Computed values

compound  symmetry  system  theory  remark  result  experimental value
orthorhombic ordered LiSn0.5Ge0.5SeS  No. 42  -  PET-OMAD-S (machine-learned potential)  without LO-TO splitting  ω_max(Γ) 375 1/cm  -
orthorhombic Ga4NP2Sb  No. 25  -  rev-vdW-DF2  -  E_f -0.14 eV atom⁻¹  -
tetragonal Mn2GaGe  No. 107  -  PBEsol+DMFT  -  largest local d moment surviving at long times in the paramagnet 3.123 Bohr magnetons; highest instantaneous on-site magnetic moment of the d electrons 3.397 Bohr magnetons  -
trigonal SrCa2N2  No. 164  -  PBEsol  without LO-TO splitting  ω_max(Γ) 396 1/cm  -
γ′-trinickel aluminide  No. 221  biaxially strained by +1.2% in the (110) plane  EAM (force field)  -  total energy per atom referenced to zero strain 3.630 meV atom⁻¹; mean biaxial stress (tension positive) 4.369 GPa  -
KScS2  R-3m  -  r2SCAN+D3(BJ)-ATM  without LO-TO splitting  ω_max(Γ) 341 1/cm  -
magnesium aluminate spinel  No. 227  uniaxial strain ε = -3% along [111]  PET-OMat-S (machine-learned potential)  -  total energy per atom referenced to zero strain 9.316 meV atom⁻¹; axial stress under uniaxial loading (tensile positive) -10.26 GPa  -
trigonal Sr2CaO3  No. 164  -  OFR2  -  conduction-band effective mass 0.52 mₑ  -
rock-salt scandium monosulfide  No. 225  uniaxial strain ε = +3.6% along [110]  PBEsol  -  electronic density of states near the Fermi level (within about 0.2 eV) 0.505 states/eV per atom; average Fermi velocity 7.318 10⁵ m/s; total energy per atom referenced to zero strain 8.068 meV atom⁻¹; axial stress under uniaxial loading (tensile positive) 4.139 GPa  -
cubic YMgAl4  No. 216  -  r2SCAN  -  density 3.146 g/cc; ⟨d_NN⟩ 2.900 Å; a-axis lattice constant 7.757 Å; average Mg-site bond length (16 nearest neighbors) 3.252 Å  YMgAl4 (MgZn2 type, P63/mmc): density = 3.48 g/cm³ (X-ray density, X-ray diffraction)
rhombohedral Ba2AgSb  No. 160  -  PBEsol  -  elastic-constant Debye temperature T_D 127.4 K  -
tetragonal BeCdSn2As4  No. 82  -  HSE06  -  volume per atom 25.1 Å³/atom  -
orthorhombic Sr2CdPSb  No. 36  -  r2SCAN  -  E_f -1.06 eV atom⁻¹  -
WRuCu2  I4/mmm  -  r2SCAN  -  volume per atom 13.2 Å³/atom  -
monoclinic Ir2Cu2Ag  No. 12  -  PBEsol  doubtful: it relaxed to a cell whose proportions differ from the given one's by over 8%; without LO-TO splitting  ω_max(Γ) 232 1/cm  -
2H beta-gallium selenide  -  -  rev-vdW-DF2  -  wavenumber of the lowest-lying optical phonon at the Brillouin zone centre (negative if imaginary) 18.14 1/cm; directionally averaged lattice thermal conductivity κ_L at 300 K 14.37 W m⁻¹ K⁻¹; phonon thermal conductivity κ_ph in the plane normal to c at 300 K 20.64 W m⁻¹ K⁻¹; κ_L along the c axis at 300 K 1.833 W m⁻¹ K⁻¹; isotopically pure lattice thermal conductivity κ_pure at 300 K, averaged over x, y and z 15.01 W m⁻¹ K⁻¹  GaSe (P-6m2): thermal conductivity = 2 W/(m K) (single crystal, along c, 300 K, read from curves of Guseinov & Rasulov 1966); GaSe (phase not stated): thermal conductivity = 9 W/(m K) (in the basal plane)